DFT results

With vdW-DF3-opt1, we obtain for AlGaO2Cl2 (space group Pmm2) (remark: without LO-TO splitting) a highest optical phonon frequency at Γ of 756 cm⁻¹. Calculations on LiSb3O4I2 (space group Amm2) with GGA-PBEsol yield a calculated minimum direct band gap of 2.047 eV. Calculations on MnGaGe (space group P4/nmm) with optB88-vdW yield a magnetic moment per atom of 0.6 μB per atom. In the lab, it shows a net moment of 0.553 μB/atom (at 4.2 K, from the saturation magnetisation). With LDA, we obtain for HfPd3 (space group Pm-3m) a volume of 15 Å3/atom. Measurements on HfPd3 (P63/mmc) find a volume of 15.57 Å³/atom (diffraction).